Calculated properties

formula  space group  case  measured  functional  remark  result
CdMgTe₂  #156  -  -  r²SCAN  -  atomic volume 34.5 A^3/atom
Mn₂V₃Ba₅O₁₅  #164  -  -  PBE+U  -  atomic volume 13.6 A^3/atom
In₁₂CuAg₂Au  #25  at 1 GPa  -  LDA+SOC  -  calculated energy gap 0.00 eV
In₂SeS  #8  Cm-type order, 39% pairs of dissimilar atoms  -  PBE+D3(BJ)  -  unit-cell parameter a 16.55 Å; unit-cell parameter b 3.959 Å; c lattice constant 13.71 Å; density 5.087 g/cm³; mean nearest-neighbor separation 2.582 Å; angle between the a and c axes of the conventional cell 97.95 deg
Hf2TiO6  Immm  -  -  PBEsol  -  calculated lowest direct band-gap energy E_dir 1.674 eV
tetragonal SnK₂Cl₆  #128  -  -  MACE-MPA-0+D3(BJ) (machine-learned potential)  -  relative energy vs. the Fm3̄m polymorph -3.02 meV atom⁻¹
CuInH₂O₂  #115  at 2 GPa  -  PET-MAD-S 1.6 (machine-learned potential)  -  atomic volume 10.7 A^3/atom
ScB₂N₃  #42  -  -  r²SCAN  -  calculated energy gap 1.09 eV
Ti₂MnCdO₆  #146  -  -  LDA  doubtful: it includes the strain energy of another functional's geometry  ΔHf -2.61 eV per atom
V10Pb3Si3  P-62m  -  -  PBEsol  -  atomic volume 15.2 A^3/atom
YInScN₃  #12  -  -  LAK  -  calculated energy gap 1.67 eV
Al₂GaB₂N₅  #160  at the lattice parameters of InAl₂B₂N₅  -  LDA  -  hole eff. mass (directional harmonic avg.) 0.683 m_0
RuTaS₄  #14  at 10 GPa  -  PBE  -  atomic volume 15.9 A^3/atom
PbMgS₂  #160  -  -  PBEsol  -  hole eff. mass (directional harmonic avg.) 0.726 m_0
PbAg₂O₂  #15  under uniaxial strain of -1% in the [100] direction  unstrained PbAg2O2 (C2/c): volume 17.30 Å³/atom (diffraction)  PET-MAD-S 1.6 (machine-learned potential)  -  atomic volume 17.6 A^3/atom
Ti₃HfO₈  #10  (001) biaxial strain, ε = -1.5%  -  PBEsol  -  unit-cell parameter a 4.570 Å; unit-cell parameter b 2.974 Å; c lattice constant 9.460 Å; density 5.814 g/cm³; mean nearest-neighbor separation 1.960 Å; minimum first-shell distance around Hf 2.029 Å
Pt₄ZrY  #216  -  -  PET-OMat-S (machine-learned potential)  -  bulk modulus B0 178 GPa
WHfC  #156  -  -  PBEsol  -  ΔHf -0.45 eV per atom
NbTa₃C₄  #12  under biaxial strain of +3% in the (001) plane, other dimensions fixed  -  r²SCAN  -  N(E) within ~0.2 eV of EF 0.348 states/eV per atom; E_strained − E_unstrained 46.82 meV atom⁻¹; half-trace of the in-plane stress tensor (compression negative) 20.91 GPa
AlCdZn  #99  -  -  SevenNet-0 (machine-learned potential)  doubtful: the cell is unstable against strain in DFT  C11 81.15 GPa; C12 37.23 GPa; C13 46.19 GPa; C33 87.86 GPa; C44 -1.90 GPa
SnSiO₄  #65  -  -  TASK  -  calculated energy gap 3.92 eV
Pb4C3Ge  Amm2  +2% uniaxial strain along [001], other dimensions held  -  PBEsol  -  N(E) within ~0.2 eV of EF 0.202 states/eV per atom; E_strained − E_unstrained 2.604 meV atom⁻¹; stress along the uniaxial loading direction (positive for tension) 2.015 GPa
tetragonal MoB  -  -  -  MS2  -  N(E) within ~0.2 eV of EF 0.327 states/eV per atom
L12 NiPt3  Pm-3m  -  -  PBE+rVV10L  -  magnetic moment 0.00 μB/atom